1. chromium nitride (space group No. 187): AM05 electronic DOS in a window of about ±0.2 eV centered on the Fermi energy 0.656 states/eV per atom, average Fermi velocity 3.473 10⁵ m/s
2. niobium phosphide (space group No. 225): DFT-r2SCAN electronic DOS in a window of about ±0.2 eV centered on the Fermi energy 0.701 states/eV per atom
3. MnFePtNi5 (space group Immm), +2% uniaxial strain along [001]: DFT-PBEsol electronic DOS in a window of about ±0.2 eV centered on the Fermi energy 0.792 states/eV per atom, spin polarization near the Fermi level -32.84 %, maximum site-projected spin moment 3.247 μB, energy relative to the unstrained structure 2.573 meV per atom, tension-positive uniaxial stress 3.833 GPa
4. TiSc3O6 (space group No. 189): DFT-PBEsol electronic DOS in a window of about ±0.2 eV centered on the Fermi energy 0.481 states/eV per atom, spin polarization near the Fermi level 52.64 %, maximum site-projected spin moment 0.384 μB
5. CeNiSi2 (space group Cmcm), -3% biaxial strain in the (001) plane: DFT-PBE electronic DOS in a window of about ±0.2 eV centered on the Fermi energy 1.036 states/eV per atom, energy relative to the unstrained structure 25.11 meV per atom, average in-plane normal stress (+ tensile, − compressive) -8.368 GPa
6. Mn2NiCuSb2 (space group R3m): DFT-PBE electronic DOS in a window of about ±0.2 eV centered on the Fermi energy 0.331 states/eV per atom, spin polarization near the Fermi level 12.25 %, maximum site-projected spin moment 3.871 μB
7. NiSi2 (space group Fm-3m), -1% biaxial strain in the (001) plane: BLYP electronic DOS in a window of about ±0.2 eV centered on the Fermi energy 0.318 states/eV per atom, average Fermi velocity 7.315 10⁵ m/s, energy relative to the unstrained structure 0.709 meV per atom, average in-plane normal stress (+ tensile, − compressive) -0.990 GPa
8. WTaC2 (space group No. 166), [1-100] axis strained by +1.6%, remaining dimensions unchanged: DFT-PBE electronic DOS in a window of about ±0.2 eV centered on the Fermi energy 0.377 states/eV per atom, average Fermi velocity 7.326 10⁵ m/s, energy relative to the unstrained structure 5.175 meV per atom, tension-positive uniaxial stress 9.251 GPa
9. AgLi3 (space group No. 225), +2.4% biaxial strain parallel to (001), zero out-of-plane strain: DFT-r2SCAN electronic DOS in a window of about ±0.2 eV centered on the Fermi energy 0.344 states/eV per atom, average Fermi velocity 8.351 10⁵ m/s, energy relative to the unstrained structure 2.888 meV per atom, average in-plane normal stress (+ tensile, − compressive) 1.167 GPa
10. SnAg2Au (space group No. 25), under biaxial strain of +1.6% in the (010) plane: SCAN electronic DOS in a window of about ±0.2 eV centered on the Fermi energy 0.287 states/eV per atom
11. IrO2, sheet, +2% biaxial strain in its plane: DFT-PBEsol electronic DOS in a window of about ±0.2 eV centered on the Fermi energy 0.896 states/eV per atom, average in-plane stress (tensile positive) 3.792 N/m
12. Mo2W3 (space group No. 69): DFT-PBE electronic DOS in a window of about ±0.2 eV centered on the Fermi energy 0.507 states/eV per atom
13. InCuAg2Au (space group No. 160), at 4 GPa: DFT-r2SCAN (remark: doubtful) electronic DOS in a window of about ±0.2 eV centered on the Fermi energy 0.248 states/eV per atom
14. InAl2As2Bi (space group No. 156): DFT (LDA) electronic DOS in a window of about ±0.2 eV centered on the Fermi energy 0.178 states/eV per atom, arithmetic mean of the Voigt and Reuss shear moduli 23.31 GPa, Hill Young's modulus E_H 61.18 GPa, C11 86.26 GPa, C12 37.34 GPa, C13 34.82 GPa
15. rock salt cadmium selenide: SCAN (remark: doubtful) electronic DOS in a window of about ±0.2 eV centered on the Fermi energy 0.082 states/eV per atom
16. SnMoS2Se2, sheet: DFT (LDA) (remark: doubtful) electronic DOS in a window of about ±0.2 eV centered on the Fermi energy 0.413 states/eV per atom
17. V2CO (space group No. 166), under biaxial strain of -3% in the (0001) plane: LAK electronic DOS in a window of about ±0.2 eV centered on the Fermi energy 0.499 states/eV per atom, average Fermi velocity 4.169 10⁵ m/s
18. Fe2Sr2OS2F2 (space group No. 139), +2% [100] uniaxial strain: revTPSS electronic DOS in a window of about ±0.2 eV centered on the Fermi energy 0.315 states/eV per atom, spin polarization near the Fermi level -59.64 %, maximum site-projected spin moment 3.480 μB [measured: Fe2Sr2OS2F2 (I4/mmm): ordered moment 3.3 μB (for Fe, give or take 0.1, taking the structure to be a non-collinear two-k one, at 12 to 20 K, by neutron diffraction, on a powder)]
19. Ti2AlCuO6 (space group No. 123): DFT (LDA) (remark: doubtful) electronic DOS in a window of about ±0.2 eV centered on the Fermi energy 0.052 states/eV per atom
20. Zn3GaPAs2 (space group P-6m2), on the lattice of Zn3InPAs2: DFT-r2SCAN electronic DOS in a window of about ±0.2 eV centered on the Fermi energy 0.536 states/eV per atom
21. Ir4TiZr (space group No. 216): DFT-PBEsol electronic DOS in a window of about ±0.2 eV centered on the Fermi energy 1.081 states/eV per atom
22. Pb2SbBr (space group No. 123), at the lattice parameters of Pb2SbCl: PW91 electronic DOS in a window of about ±0.2 eV centered on the Fermi energy 0.256 states/eV per atom
23. Sn6Cr2Mo (space group No. 21): DFT (LDA) electronic DOS in a window of about ±0.2 eV centered on the Fermi energy 0.757 states/eV per atom, spin polarization near the Fermi level 27.16 %, maximum site-projected spin moment 2.827 μB
24. NbTaP2 (space group No. 25): DFT-r2SCAN electronic DOS in a window of about ±0.2 eV centered on the Fermi energy 0.158 states/eV per atom
25. SrBaAs (space group No. 139): DFT-PBEsol electronic DOS in a window of about ±0.2 eV centered on the Fermi energy 0.462 states/eV per atom
26. PbGe (space group No. 216): MS2 electronic DOS in a window of about ±0.2 eV centered on the Fermi energy 0.168 states/eV per atom, average Fermi velocity 8.171 10⁵ m/s
27. Ba2PSbTe6 (space group Fm-3m): DFT-PBEsol electronic DOS in a window of about ±0.2 eV centered on the Fermi energy 0.682 states/eV per atom
28. Pb2ZrNbO6 (space group P4/mmm): DFT-PBE electronic DOS in a window of about ±0.2 eV centered on the Fermi energy 0.340 states/eV per atom
29. molybdenum: rSCAN electronic DOS in a window of about ±0.2 eV centered on the Fermi energy 0.581 states/eV per atom, average Fermi velocity 8.319 10⁵ m/s
30. PdPtSi (space group No. 216): r2SCAN+rVV10 electronic DOS in a window of about ±0.2 eV centered on the Fermi energy 0.438 states/eV per atom, average Fermi velocity 6.702 10⁵ m/s
31. VSeTe, sheet: DFT (LDA) electronic DOS in a window of about ±0.2 eV centered on the Fermi energy 0.911 states/eV per atom, spin polarization near the Fermi level -0.37 %, maximum site-projected spin moment 0.455 μB
32. SnCu2Ag (space group No. 31), under biaxial strain of +1% in the (001) plane: DFT-PBEsol electronic DOS in a window of about ±0.2 eV centered on the Fermi energy 0.285 states/eV per atom, average in-plane normal stress (+ tensile, − compressive) 1.681 GPa